Computed values

crystal & symmetry & case & theory & remark & result & lab value \\
\hline
tetragonal SnRh$_4$Sc$_2$Ge & P4/nmm & - & DFT-LDA & doubtful & density of states within about 0.4 eV of the Fermi level 0.349 states/eV per atom & - \\
trigonal CdAgNaSeS & P3m1 & ε_[1-100] = -1.5%, uniaxial & M06 & - & calculated band gap 1.51 eV & - \\
monoclinic In$_6$S$_7$ (hexaindium heptasulfide) & P2$_1$/m & -1.5% (010) biaxial strain & PET-OMat-S (machine-learned potential) & - & energy relative to the unstrained cell 2.391 meV/atom; mean in-plane stress, positive in tension -1.060 GPa & - \\
trigonal Sn$_2$Co$_4$Mo$_3$ & P-3m1 & [1-100]–[0001] shear strain: +1.12% & r2SCAN meta-GGA & - & mean distance to the nearest neighbour 2.619 Å; shortest distance from Mo to its first shell of neighbours 2.616 Å; longest distance from Mo to its first shell of neighbours 3.086 Å & - \\
monoclinic Pb$_3$CaGe$_2$O$_8$ & C2 & +1% uniaxial deformation along [010], cell otherwise fixed & DD-r²SCANH & - & calculated smallest direct gap 4.906 eV & - \\
monoclinic Ni$_3$ZrGe$_4$ & Pm & - & MACE-MPA-0 (machine-learned potential) & - & bulk modulus 108 GPa & - \\
monoclinic Al$_2$InBN$_4$ & P2/m & - & r2SCAN meta-GGA & - & volume 9.2 Å³ per atom & - \\
tetragonal PdFeCaGe$_2$ & I-4m2 & - & DFT (PBEsol) & not the ground state & formation energy -0.52 eV per atom & - \\
tetragonal TiZr$_4$ScGe$_4$ & P4/m & - & PET-OMat-S (machine-learned potential) & - & shear modulus (Hill average) 67.08 GPa; Young's modulus (Hill average) 168.5 GPa; elastic constant C11 202.8 GPa; elastic constant C12 56.76 GPa; elastic constant C13 87.39 GPa; elastic constant C33 167.1 GPa & - \\
FeCo2Pt4Ni & P2/m & - & EAM (force field) & - & bulk modulus 224 GPa & - \\
triclinic MnSeSN$_3$Cl$_2$ & P-1 & - & r²SCAN+rVV10 & - & formation energy -0.13 eV per atom & - \\
tetragonal Cd$_4$SSe$_2$Te & I-4m2 & - & DFT (PBEsol) & - & density of states within about 0.2 eV of the Fermi level 0.316 states/eV per atom & - \\
Zn2Hg2SSe3 & P3m1 & +2.4% biaxial strain in the (0001) plane & HSE06 hybrid DFT & - & strain normal to the (0001) plane -1.604 % & - \\
GeBi2Se4 & - & sheet & HSE06 hybrid DFT & doubtful & ionization potential 5.09 eV & - \\
monoclinic Ba$_2$Si$_3$O$_8$ (dibarium trisilicate) & P2$_1$ & -0.75% (001) biaxial strain & r²SCAN+D3(BJ)-ATM & - & lowest optical phonon at the zone centre (negative if imaginary) 56.75 cm⁻¹ & - \\
cubic Ti$_3$MgC & Pm-3m & - & MS-PBEl & - & formation energy -0.35 eV per atom & - \\
Cu2AuGaSe4 & I-42m & -1% biaxial strain in the (100) plane & PET-OMat-S (machine-learned potential) & - & volume 22.8 Å³ per atom & - \\
Cu2Ge3 & P63/mmc & on the lattice of Au2Ge3 & HSE06 hybrid DFT & - & calculated band gap 0.00 eV & - \\
CaAsP & Pna21 & - & DFT (PBEsol) & - & hole mass (harmonic mean over directions) 1.519 m_e & - \\
tetragonal MgSrPF & P4/nmm & - & r²SCAN+rVV10 & doubtful & hole mass (harmonic mean over directions) 0.654 m_e & - \\
trigonal Mg$_5$CdS$_5$Se & P3m1 & - & DFT (PBEsol) & - & bulk modulus 57 GPa & - \\
cubic Co$_2$ReSi & Fm-3m & - & r2SCAN meta-GGA & doubtful & lowest optical phonon at the zone centre (negative if imaginary) 210.2 cm⁻¹ & - \\
tetragonal Sn$_3$CuRh & I4mm & - & PET-OMat-S (machine-learned potential) & - & lowest optical phonon at the zone centre (negative if imaginary) 27.89 cm⁻¹ & - \\
FeBiO & R-3m & - & r2SCAN meta-GGA & doubtful & spin polarisation near the Fermi level -61.19 % & - \\
tetragonal NiPdPtFe & I-4m2 & - & PBEsol+DMFT & - & calculated band gap 0.00 eV & - \\
TiMo3S2Te6 & P3m1 & at 1.5 GPa & r²SCAN+rVV10 & - & density of states within about 0.4 eV of the Fermi level 0.275 states/eV per atom & - \\
rhombohedral Al$_2$NiRu$_4$W & R-3m & - & DFT (PBEsol) & - & density of states within about 0.2 eV of the Fermi level 0.702 states/eV per atom & - \\
monoclinic V$_2$CaSe$_4$ & C2/m & - & r2SCAN meta-GGA & doubtful & mean electron effective mass 1.39 electron masses & - \\
CI3F & Pnma & at 6 GPa & B1WC & - & calculated band gap 2.67 eV & - \\
palmierite-type Nb$_2$Ba$_3$O$_8$ & - & external pressure of 1.5 GPa & HSE06 hybrid DFT & - & lattice constant a 6.033 Å; lattice constant c 21.15 Å; density 5.423 g/cm³; mean distance to the nearest neighbour 2.014 Å; shortest distance from Nb to its first shell of neighbours 1.822 Å; longest distance from Nb to its first shell of neighbours 1.840 Å & Nb2Ba3O8 (R-3m) at ambient pressure: a = 6.048, c = 21.289 Å (diffraction) \\
tetragonal SbPSe & P4/nmm & - & r2SCAN meta-GGA & - & density of states within about 0.2 eV of the Fermi level 0.452 states/eV per atom & - \\
rhombohedral AuNa$_3$S$_2$ & R32 & - & HSE06 hybrid DFT & - & volume 29.9 Å³ per atom & AuNa3S2 (R-3c): volume = 23.31 Å³/atom (diffraction) \\